orthorhombic ordered K0.5Na1.5P3 [Fmm2] by HSE => theoretical band gap 0.83 eV
Na3Cu2Ni3O10 [C2/m] by r²SCAN+U => theoretical band gap 0.19 eV
hexagonal CsCu3P2 [P63/mmc] by r²SCAN => theoretical band gap 0.20 eV
orthorhombic K2MnCl4 [Cmce] by r²SCAN+U+rVV10 => theoretical band gap 4.60 eV
tetragonal NaLaOS [P4/nmm] by r²SCANh => theoretical band gap 4.31 eV
monoclinic Li2In2SiTe6 [Cc] by r²SCANh => theoretical band gap 1.61 eV
cubic Cs2PoF6 [Fm-3m] by r²SCAN => theoretical band gap 5.47 eV
B-V2O5 by r²SCAN => theoretical band gap 1.64 eV [observed: V2O5 (orthorhombic alpha-V2O5, Pmmn): optical gap 2.47 eV (powder, UV-Vis absorption)]